DFT results

CdP2O6N2H6 (P3) by r2SCAN+D4 => ΔH<sub>f</sub> -1.4 eV atom⁻¹
KYAu4 (P6/mmm) by r2SCAN => bulk modulus B<sub>0</sub> 43 GPa
OsInGa<sub>2</sub> (P4<sub>2</sub>/mnm), (2 1 2) facet by r2SCAN+rVV10 => E<sub>surf</sub> 1.5 J/m²
CaAuAlF10 (P3) by r2SCAN+rVV10 => ΔH<sub>f</sub> -2.6 eV atom⁻¹
Mg<sub>2</sub>SbI (I-42d) by r2SCAN+rVV10 => net magnetization 0.0 μ_B/atom
AcSb (Fm-3m) by r2SCAN+rVV10 => bulk modulus B<sub>0</sub> 54 GPa
Y<sub>2</sub>NiRhSb<sub>2</sub> (I-42d) by r2SCAN => ΔH<sub>f</sub> -1.0 eV atom⁻¹
Y<sub>5</sub>Si<sub>4</sub> (Pnma), (1 0 0) facet by LDA => E<sub>surf</sub> 1.3 J/m²
BaNi20N4 (P4/mmm) by r2SCAN => ΔH<sub>f</sub> 0.0 eV atom⁻¹
Ti<sub>3</sub>NbC<sub>4</sub> (I4/mmm) by r2SCAN => net magnetization 0.0 μ_B/atom
Cs3Co2NbN4 (P-1) by r2SCAN => ΔH<sub>f</sub> -0.4 eV atom⁻¹
Ga<sub>23</sub>ReB<sub>8</sub>N<sub>32</sub> (P1) by HSE06 (remark: the magnetic order is undecided) => maximum local magnetic moment 0.70 Bohr magnetons, magnetisation μ<sub>0M</sub> 0.03 T
Pd3Pb3Bi4 (I-43d) by r2SCAN+rVV10 => computed bandgap 0.0 eV
Be<sub>3</sub>TeSe<sub>2</sub> (Cmc2<sub>1</sub>), carriers: holes by HSE06 => smallest eigenvalue of the hole effective mass tensor (HSE06, spin-orbit interaction neglected) 0.49 mₑ, HSE06 hole effective mass along the heaviest direction without SOC 0.99 mₑ, assured valence-band density of states effective mass at the HSE06 level without spin–orbit interaction 0.82 mₑ, p-type Fermi surface complexity factor calculated with HSE06 neglecting spin–orbit interaction 1.3, assured N<sub>v</sub>*K* for holes (HSE06, no SOC) 1.3, minimum vertical VB1–VB2 splitting near the valence band edge (HSE06, no SOC) 0.00 eV
BaNiO₂ (barium nickel oxide) (I4̄2d, no. 122) by r2SCAN+U => volume 15 Å³ per atom; vs measured: BaNiO2 (Cmcm): volume 15.66 Å³/atom (diffraction)
ZrZn<sub>3</sub> (P6<sub>3</sub>/mmc), (11-20) facet by r2SCAN => E<sub>vac</sub> − E<sub>F</sub> 4.4 eV
ZrGeSi (I4<sub>1</sub>/amd), (1 0 7) facet by r2SCAN => E<sub>surf</sub> 1.5 J/m²
CuInGaO4 (P2/m) by HSE06 => maximum local magnetic moment 0.76 Bohr magnetons, magnetisation μ<sub>0M</sub> 0.00 T, energy of the lowest non-ferromagnetic order relative to the ferromagnetic state -1 meV per magnetic atom
Sr<sub>2</sub>BiGaO<sub>6</sub> (P2<sub>1</sub>/c) by derived from a search for surface states (r2SCAN) (remark: may differ on a face or cut of like energy; a learned potential puts a cut that couldn't be used 0.18 J/m² lower) => semilocal E<sub>g</sub>(surface)/E<sub>g</sub>(bulk) 43 %
Re<sub>3</sub>MnGa<sub>2</sub>Al<sub>2</sub>Si<sub>4</sub> (P4mm), (1 1 0) facet, spin-paired calculation by r2SCAN => E<sub>surf</sub> 2.8 J/m²
Ag<sub>2</sub>Cu<sub>2</sub>MgCdSi<sub>2</sub>Te<sub>8</sub> (P1), carriers: holes by HSE06 with spin-orbit coupling where it matters, at 300 K => valence-band DOS effective mass m<sub>d</sub>* from HSE06 0.46 mₑ
Mn<sub>5</sub>SiB<sub>2</sub> (I4/mcm), double counting: fixed, kelvin: 600 by r2SCAN+DMFT at 600 K with a fixed double counting, paramagnetic => DMFT-calculated electronic gap of the paramagnet 0.0 eV, largest long-time local moment (z component, paramagnetic DMFT) 1.28 Bohr magnetons; vs measured: Mn5SiB2 (I4/mcm): band gap 0 eV (metallic, no gap)
Mn3FeSiB4 (Immm) by r2SCAN => volume 9 Å³ per atom
In<sub>2</sub>ZrN<sub>2</sub> (P-3m1) by HSE06 => computed bandgap 0.0 eV
Sr<sub>2</sub>Ca<sub>3</sub>V<sub>3</sub>O<sub>13</sub> (P1) by r2SCAN+rVV10 => ΔH<sub>f</sub> -3.1 eV atom⁻¹
Ba2NiPd2PtTl2In2 (Pm), (100) surface, no spin by r2SCAN => E<sub>surf</sub> 0.7 J/m²
Ga<sub>3</sub>AsO<sub>6</sub> (R3m) by r2SCAN+rVV10 => ΔH<sub>f</sub> -1.8 eV atom⁻¹
Bi<sub>2</sub>CdS<sub>4</sub> (Fd-3m) by r2SCAN+rVV10 => shallow-donor binding energy in the hydrogenic effective-mass approximation 4.9 meV, hydrogenic donor radius 60.4 Å, static dielectric constant for point-charge screening 24.3
RbBaHfTaO<sub>6</sub> (Cmcm) by r2SCAN => net magnetization 0.0 μ_B/atom
FeNi3 (Pmmn) by r2SCAN => volume 11 Å³ per atom; vs measured: FeNi3 (Pm-3m): volume 11.14 Å³/atom (diffraction)
HoTe<sub>3</sub> (holmium tritelluride) (P-3m1) by r2SCAN+D4 => density 6.70 g/cm3
W<sub>3</sub>MoC<sub>4</sub> (Imm2) by r2SCAN => net magnetization 0.0 μ_B/atom